Task: estimate the PET-OMAD-S (machine-learned potential) result for InGa3AlSb5 [R3m].
Answer: volume per atom 29.8 Å³/atom

Q: What does PET-OMat-S (machine-learned potential) give for trigonal ZrNiZnAl [P-3m1, trigonal]?
A: The volume per atom is 15.9 Å³/atom.

Task: estimate the rev-vdW-DF2 result for rhombohedral PtAl4 [R-3m, rhombohedral].
Answer: volume per atom 16.1 Å³/atom

Task: estimate the r2SCAN+SOC result for Ba3Mg3SbAs2H3 [R3].
Answer: volume per atom 23.7 Å³/atom

Task: estimate the MACE-MPA-0 (machine-learned potential) result for tetragonal ordered AlAs0.25Sb0.75 [I-42m, tetragonal].
Answer: volume per atom 28.1 Å³/atom

Task: estimate the r2SCAN+SOC result for monoclinic Zn2PdPt3Si4 [C2, monoclinic].
Answer: volume per atom 16.0 Å³/atom

Q: What does HISS+SOC give for monoclinic Tl2SnMg2Te4 [C2/m, monoclinic]?
A: The volume per atom is 33.6 Å³/atom.

Task: estimate the GFN1-xTB (tight binding) result for AlAs (pressurized to 4.5 GPa).
Answer: volume per atom 20.5 Å³/atom
In experiments on AlAs (F-43m) at ambient pressure, the volume is 22.67 Å³/atom (diffraction).

Task: estimate the r2SCAN meta-GGA result for tetragonal SiS2 [I-42d] (+1.5% uniaxial strain along [110]).
Answer: volume per atom 22.5 Å³/atom
As measured, unstrained SiS2 (I-42d) has a volume of 21.34 Å³/atom (diffraction).

Q: What does r2SCAN+D3(BJ)-ATM give for monoclinic K2PdO3 [C2/m, monoclinic]?
A: The volume per atom is 13.9 Å³/atom.

Q: What does DFT (PBEsol) give for monoclinic SrZrAs2O8 [C2/m, monoclinic] (pressurized to 12 GPa)?
A: The volume per atom is 12.3 Å³/atom.

Task: estimate the SevenNet-l3i5 (machine-learned potential) result for PdPbBr6 [R-3m].
Answer: volume per atom 35.8 Å³/atom

Task: estimate the Stillinger-Weber (force field) result for Cd4Zn2Se2TeS3 [P1].
Answer: volume per atom 25.4 Å³/atom

Q: What does HSE06 hybrid DFT give for orthorhombic MgScCo2Ni2 [Imm2, orthorhombic]?
A: The volume per atom is 14.0 Å³/atom.

Task: estimate the SevenNet-0 (machine-learned potential) result for rhombohedral W2CoIr3 [R-3m, rhombohedral] (remark: not the ground state).
Answer: volume per atom 14.9 Å³/atom

Q: What does PET-MAD-S 1.6 (machine-learned potential) give for tetragonal ordered CdS0.5Se0.5 [I41/amd, tetragonal] (pressurized to 2 GPa)?
A: The volume per atom is 21.0 Å³/atom.